Simulation summary

PET-OMat-S (machine-learned potential) gives VPt4Si5 (P3m1) ((0001) biaxial strain, ε = +1.6%) a volume of 16.7 Å³ per atom.
DFT-HSE06 predicts that Cu (Fm-3m) has a calculated band gap of 0.00 eV. Measurements on Cu (Fm-3m) find a band gap of 0 eV (a metal, no gap).
PET-OMat-S (machine-learned potential) predicts that Nb3Ti2Mo2 (R-3m) (remark: without LO-TO splitting) has a highest zone-center phonon frequency of 224 cm⁻¹.
DFT-PBEsol predicts that Co5WSi4 (P4/mmm) has a transverse speed of sound in a polycrystal of 2.937 km/s and an elastic Debye temperature of 444.5 K.
optB88-vdW predicts that Zr4In2AlGa (Cmmm) ((001) biaxial strain, ε = -2%) has a calculated band gap of 0.00 eV.
DFT-r2SCAN gives CoPd5 (Cmmm) (at a pressure of 7.5 GPa) a longest distance from Co to its first shell of neighbours of 2.699 Å and a change in volume of -3.639 %.
DFT-PBEsol gives rambergite (MnS) (remark: not the ground state) a density of states within about 0.2 eV of the Fermi level of 0.477 states/eV per atom, a mean Fermi velocity of 1.772 10⁵ m/s, a spin polarisation near the Fermi level of -48.92 %, a largest spin moment on one atom of 4.280 μB, a magnetocrystalline anisotropy (positive for an easy axis) of -0.009 meV/atom and a magnetocrystalline anisotropy per volume (positive for an easy axis) of -0.067 MJ/m³. In experiments on it, the ordered moment is 5 μB (wurtzite, for Mn).
optPBE-vdW gives Pb3S2Te (C2/m) (ordered variant in C2/m) (remark: doubtful) a hole mass (harmonic mean over directions) of 0.157 m_e.
DFT-PBEsol predicts that TmMg3 (Pm-3m) has a net magnetic moment of 0.30 μB per atom.
SCAN+rVV10 predicts that AlN (Fm-3m) (-2% uniaxial strain along [110]) has a mean electron effective mass of 0.37 electron masses.
r2SCAN+rVV10 gives Ta2Au (C2/m) a volume of 17.6 Å³ per atom.
DFT-HSE06 gives PtFe4Ni3 (C2) (+4.5% uniaxial strain along [100]) a net magnetic moment of 1.87 μB per atom.